Li3Nd2(BO3)3 (P21/c): theory against experiment

Volume. Calculations give 10.3 Å³/atom with DFT-r2SCAN and 10.18 Å³/atom with r2SCAN+rVV10. Measurements give 10.29 Å³/atom (diffraction).